Computed values

Crystal, Symmetry, System, Theory, Volume [Å³/atom], experiment
tetragonal Al4GeNi, No. 123, -, DFT (PBEsol), 16.7, -
orthorhombic SiZn3, No. 65, -, DFT-LDA, 14.0, -
tetragonal AlCuHg2S4, No. 121, -, r2SCANh+SOC, 21.7, -
monoclinic KSSeY, No. 12, -, PET-OMat-S (machine-learned potential), 28.2, -
trigonal ordered NaLaS0.5Se1.5, No. 156, -, DFT (PBEsol), 27.5, -
trigonal Hf2Mo, No. 164, -, SevenNet-l3i5 (machine-learned potential), 19.7, -
monoclinic CaPZn, No. 12, -, hybrid DFT (HSE06), 21.4, -
orthorhombic Al3AuRu2, No. 65, -, vdW-DF-C09, 14.0, -
tetragonal Al4CuRh3, No. 123, -, MACE-MPA-0 (machine-learned potential), 13.4, -
tetragonal ZnO (zinc(II) oxide), No. 108, -3% equibiaxial strain in (110), DFT (PBEsol), 12.8, "unstrained ZnO (P63mc): volume 11.90 Å³/atom (293 K, diffraction)"
orthorhombic ordered AlAs0.75Sb0.25, No. 25, +1% equibiaxial strain in (001), DFT (PBEsol), 24.6, -
cubic CoCrTa2, No. 225, -, LAK, 15.2, -
monoclinic ordered In0.25Al0.75P0.5As0.5, No. 8, -, rSCAN, 22.8, -
tetragonal AsB2Bi, No. 115, -, MS2, 16.7, -
monoclinic Bi5O12Ti2, No. 12, -, r2SCAN+rVV10, 13.9, -
orthorhombic ordered Mg0.4Cd0.4Zn0.2Se, No. 44, -, PET-MAD-S 1.6 (machine-learned potential), 26.5, -